First-principles data

t-hafnium(IV) oxide by MACE-MPA-0+D3(BJ) (machine-learned potential) => enthalpy of formation -3.77 eV/atom; vs observed: HfO2 (monoclinic, P21/c): formation enthalpy -1144.7 kJ/mol, or -3.9547 eV/atom (298 K)
HfZr2In3C6 in Pm by GGA-PBEsol => average DOS within approximately ±0.4 eV of the Fermi level 0.446 states/eV per atom, enthalpy of mixing ΔH_mix from the P2/m end members ZrInC2 and HfInC2 -1.608 meV atom⁻¹
ordered CoSi0.75Ge0.25 in R3, no. 146 by r²SCAN => enthalpy of mixing ΔH_mix from the P213 end members CoSi and CoGe 20.84 meV atom⁻¹
Pb4HfZr3O12 in I4mm by GGA-PBE => electron band mass 0.31 m₀
Al1 In1 N4 Sc2 in Pmm2, no. 25 by GGA-PBE => calculated E_g 1.31 eV
C1 Ge5 Si2(11-20) surface in P3m1, no. 156, 5.6 Å thick film by r²SCAN (remark: doubtful: it includes the strain energy of another functional's geometry) => specific surface energy 0.68 J/m2
ordered Sb2S1.5Te1.5, neutral Sb vacancy defect (VSb) (next to 5 S and 1 Te) in a sheet, 20-atom simulation cell by PBE+D3 (remark: doubtful) => electron work function 6.36 eV
PbSb2O6 (lead metaantimonate) in P-31m, no. 162 by HSE06@PBE => calculated widest band gap in the vicinity of the Fermi level 3.256 eV, calculated highest occupied to lowest unoccupied eigenvalue gap 3.256 eV; vs observed: band gap 3.54 eV (powder, UV-vis diffuse reflectance)
C1 Ge1 Si1 Sn1 in R3m, no. 160, neutral Si vacancy defect (VSi), 28-atom simulation cell by AM05 => average DOS within approximately ±0.4 eV of the Fermi level 0.192 states/eV per atom
baddeleyite (zirconium(IV) oxide) by CHGNet 0.3.0 (machine-learned potential) => mean atomic volume 12.3 Å³ per atom; vs observed: volume 11.74 Å³/atom (diffraction)
anti-NiAs-type niobium(III) nitride by DFT-LDA => average DOS within approximately ±0.2 eV of the Fermi level 0.203 states/eV per atom, average electron speed at the Fermi level 4.735 10⁵ m/s
hexagonal GaTe in P63/mmc, sheet, 1 layer by PBE+D3(BJ) => enthalpy of formation -0.25 eV/atom